Computed values

scandium niobate (ScNbO4) (#115) was studied in GW (G0W0 from PBE), where its calculated band gap equals 3.00 eV. In the lab, ScNbO4 (monoclinic wolframite-type, P2/c) shows a band gap of 4.8 eV (powder, UV-vis diffuse reflectance). SrB2CrO6 (#2) was studied in r2SCAN, where its largest spin moment on one atom equals 2.150 μB. zinc-blende gallium(III) nitride (external pressure of 4 GPa) was studied in GW (G0W0 from PBE), where its calculated smallest direct gap equals 2.792 eV. Measurements on GaN (cubic, F-43m) at ambient pressure find a band gap of 3.3 eV. In3Ga2AlAs6 (#115) (+2.4% uniaxial deformation along [100]) was studied in PBEsol, where its lattice constant c equals 17.45 Å, its density equals 5.178 g/cm³, its mean distance to the nearest neighbour equals 2.520 Å, its shortest distance from As to its first shell of neighbours equals 2.477 Å, its longest distance from As to its first shell of neighbours equals 2.631 Å and its mean transverse strain equals -0.612 %. BaGaSnH (#156) (with the lattice vectors of SrGaSnH) was studied in HSE06, where its calculated band gap equals 0.98 eV. Within WC, ScAlN2 (P4/mmm) (-1% biaxial strain in the (001) plane) is found to have a volume of 9.8 Å³ per atom. Ba2YNbO6 (Fm-3m) (+0.5% biaxial strain in the (111) plane) was studied in LDA, where its calculated smallest direct gap equals 2.885 eV. As measured, unstrained Ba2YNbO6 (Fm-3m) has a band gap of 3.8 eV (powder, diffuse reflectance). Within LDA, As3Se2S (#164) (external pressure of 5 GPa) is found to have a volume of 19.1 Å³ per atom. Within LDA, PbSi7 (#121) is found to have an elastic constant C44 of 62.40 GPa, a Poisson's ratio (Hill average) of 0.241, a longitudinal speed of sound in a polycrystal of 6.222 km/s, a transverse speed of sound in a polycrystal of 3.635 km/s and an elastic Debye temperature of 429.8 K. Within LDA, PdNi (#221) is found to have a net magnetic moment of 0.47 μB per atom. indium(III) antimonide (InSb) (#71) was studied in LDA (remark: doubtful: it includes the strain energy of another functional's geometry), where its formation energy equals -0.01 eV per atom. In experiments on InSb (cubic, F-43m), the formation enthalpy is -30.5 kJ/mol (298 K). Within CHGNet 0.3.0 (machine-learned potential), V3RuCo2Si3 (Imm2) (+2.4% biaxial strain in the (001) plane, other dimensions held) is found to have an energy relative to the unstrained cell of 17.63 meV/atom and a mean in-plane stress, positive in tension of 7.923 GPa. Within PBEsol, KMnH3 (#221) is found to have a volume of 11.0 Å³ per atom. Within PET-OMat-S (machine-learned potential), BaBi2Pb (#123) is found to have a bulk modulus of 36 GPa. ZnIn2SiO6 (#148) (+2% (0001) biaxial strain) was studied in PBE, where its lattice constant a equals 5.442 Å, its lattice constant c equals 13.05 Å, its density equals 6.238 g/cm³, its mean distance to the nearest neighbour equals 1.932 Å, its shortest distance from In to its first shell of neighbours equals 2.136 Å and its longest distance from In to its first shell of neighbours equals 2.136 Å. Within PBE, IrNiGeSi (#26) is found to have a density of states within about 0.2 eV of the Fermi level of 0.336 states/eV per atom. Within PBEsol, Cu4PAs (P4mm) is found to have a calculated band gap of 0.00 eV. Within PBEsol, ordered Ge0.25Si0.75O2 (#5) is found to have a volume of 14.5 Å³ per atom. ordered In0.75Ga0.25P (#8) (-1% (100) biaxial strain) was studied in PBE, where its volume equals 24.6 Å³ per atom. Sr2RuTaO6 (P4/mmm) was studied in PBE, where its volume equals 13.0 Å³ per atom. TaVCrC (#164) was studied in PBE (remark: doubtful: it includes the strain energy of another functional's geometry), where its formation energy equals -0.10 eV per atom. Within RPBE, nickel disilicide (NiSi2) (#225) is found to have a volume of 13.8 Å³ per atom. As measured, NiSi2 (Fm-3m) has a volume of 13.17 Å³/atom (diffraction). Within PBEsol, TaCo2 (#227) ((111) biaxial strain, ε_∥ = +1%, ε_⊥ = 0) (remark: doubtful) is found to have a mean in-plane stress, positive in tension of 6.011 GPa. Within GFN1-xTB (tight binding), ordered Ga0.75Al0.25P0.125As0.875 (#156) is found to have an elastic constant C44 of 21.91 GPa, a Poisson's ratio (Hill average) of 0.275, a Vickers hardness (empirical estimate) of 4.440 GPa, a longitudinal speed of sound in a polycrystal of 4.539 km/s, a transverse speed of sound in a polycrystal of 2.530 km/s and an elastic Debye temperature of 294.0 K. Within PW91, Cd3In2GeO8 (#8) (remark: doubtful) is found to have a hole mass (harmonic mean over directions) of 5.438 m_e. Within LDA, ordered HgTe0.5S0.5 (#166) (with the lattice vectors of Pb2TeS) is found to have a density of states within about 0.2 eV of the Fermi level of 0.594 states/eV per atom, a mean Fermi velocity of 4.486 10⁵ m/s, an elastic constant C12 of 15.85 GPa, an elastic constant C33 of 42.56 GPa and an elastic constant C44 of 5.12 GPa. aluminum nitride (AlN) (+2% [0001] uniaxial strain, lateral dimensions fixed) was studied in PBE (remark: without LO-TO splitting), where its highest zone-center phonon frequency equals 687 cm⁻¹. As measured, AlN (F-43m) has a highest zone-centre phonon of 646 cm⁻¹ (film, infrared spectroscopic ellipsometry). Within LDA, a two-dimensional structure of antimony(III) telluride (Sb2Te3) (uniaxial strain ε_xx = +1.6%, x ∥ shortest lattice vector) is found to have a calculated smallest direct gap of 0.802 eV. HfTi2O6 (C2) (+1.5% shear strain between [010] and [100]) was studied in PET-OMat-S (machine-learned potential), where its energy relative to the unstrained cell equals 0.259 meV/atom and its shear stress equals 0.251 GPa. ordered YRe2Si0.5Ge0.5C (#38) (-2.4% (001) biaxial strain) was studied in r2SCAN, where its energy relative to the unstrained cell equals 19.49 meV/atom and its mean in-plane stress, positive in tension equals -8.170 GPa. A two-dimensional structure of niobium diselenide (NbSe2) was studied in r2SCAN, where its lattice constant a equals 3.480 Å, its mean distance to the nearest neighbour equals 2.606 Å and its height between the outermost atoms equals 3.319 Å. SnZn3S4 (#123) was studied in rVV10, where its density of states within about 0.2 eV of the Fermi level equals 0.164 states/eV per atom.